DFT results

Measurements on LiIrGa2 (Fm-3m) find a volume of 13.53 Å³/atom (diffraction).
Task: estimate the r2SCAN+rVV10 result for LiIrGa2 [Fm-3m].
Answer: volume 13.6 Å³ per atom

Q: What does r2SCANh give for Mg₁₁O₄₈RuW₁₂ [P2, No. 3]?
A: The theoretical band gap is 1.96 eV.

Task: estimate the r2SCAN+rVV10 result for NbTe₄W [Cm, No. 8].
Answer: magnetic moment 0.00 μB per atom

Task: estimate the r2SCAN+rVV10 result for α-AsGaO₄.
Answer: bulk modulus 40 GPa

Q: What does DFT-PBEsol give for C₂Hf₄N₃Ti₂ [C2/m, No. 12]?
A: The shear modulus is 151 GPa and the Young's modulus is 371 GPa.

Task: estimate the RPBE result for Ta4N5 [I4/m] (compare: mixture).
Answer: volume in RPBE 11.48 Å³ per atom and formation energy in RPBE -0.906 eV per atom

Q: What does DFT-HSE06 give for S₂₃Zn₂₄ [Pm, No. 6]?
A: The theoretical least direct gap is 3.15 eV.

Task: estimate the QSGW result for AgAlCuGaTe₄ [I-4, No. 82].
Answer: theoretical band gap 2.00 eV

Q: What does r2SCAN+rVV10 give for AgNaRbSbSe₄ [I-4, No. 82]?
A: The magnetic moment is 0.00 μB per atom.

Q: What does r2SCAN+rVV10 give for Ca₃SSeTe [P6₃mc, No. 186]?
A: The volume is 26.7 Å³ per atom.

Q: What does r2SCAN+rVV10 give for Cd₂HgTe₃ [Cmc2₁, No. 36]?
A: The theoretical band gap is 0.66 eV.

Q: What does DFT-r2SCAN give for LaNaO₆Ti₂ [Cmmm, No. 65]?
A: The density is 5.07 g/cm³, the energy above competing phases is -23 meV/atom and the cohesive energy is 6.48 eV/atom.

Q: What does DFT-r2SCAN give for Ba₂O₆Os [Fm-3m, No. 225]?
A: The bulk modulus is 64 GPa.

Task: estimate the DFT-r2SCAN result for Pt₃W [I4/mmm, No. 139].
Answer: shear modulus 122 GPa and Young's modulus 324 GPa

Task: estimate the DFT-r2SCAN result for Al₄RhRu₃Sc₂ [P4/mmm, No. 123].
Answer: magnetic moment 0.00 μB per atom

Task: estimate the G0W0 with spin-orbit coupling result for O₈P₂PbZn₂ [P2₁/c, No. 14].
Answer: theoretical band gap 6.59 eV

Q: What does DFT-r2SCAN give for LiMgO₄Sb [I-4, No. 82]?
A: The density is 4.61 g/cm³, the energy above competing phases is 21 meV/atom and the cohesive energy is 4.63 eV/atom.

Q: What does DFT-r2SCAN give for HgIn₂Li₂S₅ [Cm, No. 8]?
A: The density is 4.29 g/cm³, the energy above competing phases is 17 meV/atom and the cohesive energy is 3.26 eV/atom.

Q: What does DFT-PBEsol give for CaN₄ [I4₁/amd, No. 141]?
A: The formation energy is -0.34 eV per atom.

Q: What does DFT-r2SCAN give for KIrGe [P4/nmm]?
A: The magnetic moment is 0.00 μB per atom.

Task: estimate the DFT-HSE06 result for Ca₂Pb₄S₇Sr [P1, No. 1].
Answer: complexity factor of the holes in HSE06 2.1, hole mass in HSE06, in the lightest direction 0.49 mₑ, hole mass in HSE06, in the heaviest direction 0.62 mₑ, least vertical distance from the holes' band to the next, near its edge, in HSE06 0.23 eV, assured complexity factor of the holes in HSE06 1.9 and assured density-of-states mass of the holes in HSE06 0.86 mₑ

Q: What does r2SCAN+rVV10 give for Ge₂Sr₅Te₂ [Cmce, No. 64]?
A: The density is 4.74 g/cm³, the energy above competing phases is -23 meV/atom and the cohesive energy is 3.85 eV/atom.

Task: estimate the r2SCAN+rVV10 result for a neutral O vacancy in Li3BiZn2O6 [P3112].
Answer: change of the net moment by a vacancy 0.00 μB

Q: What does DFT-r2SCAN give for MnV2Se3 [P63/mmc]?
A: The formation energy is -0.98 eV per atom.

Task: estimate the DFT-r2SCAN result for ReIr3Pt2 [P2/m].
Answer: formation energy -0.07 eV per atom

Task: estimate the DFT-r2SCAN result for MnCo8 [I4/mmm].
Answer: density 8.73 g/cm³, cohesive energy 4.54 eV/atom and states at Fermi level 0.58 per eV per atom

Task: estimate the DFT-r2SCAN result for Al₄ReRu₅Ti₂ [P-3m1, No. 164].
Answer: magnetic moment 0.00 μB per atom

Task: estimate the DFT-r2SCAN result for SrZn₁₂ [Fm-3c, No. 226].
Answer: theoretical band gap 0.00 eV

Task: estimate the DFT-r2SCAN result for As₃KNa [Fddd, No. 70].
Answer: density 3.42 g/cm³ and cohesive energy 2.57 eV/atom

Task: estimate the r2SCAN+rVV10 result for Ba₃Pb₆Se₇Te₂ [P-31m, No. 162].
Answer: magnetic moment 0.00 μB per atom

Experiment gives Bi4O12Ti3 (phase not stated) a band gap of 3.1 eV.
Task: estimate the DFT-HSE06 result for Bi₄O₁₂Ti₃ [Pc, No. 7].
Answer: theoretical band gap 3.83 eV

Task: estimate the DFT-r2SCAN result for CeNa₂O₃ [C2/c, No. 15].
Answer: density 4.55 g/cm³, energy above competing phases -75 meV/atom and cohesive energy 5.11 eV/atom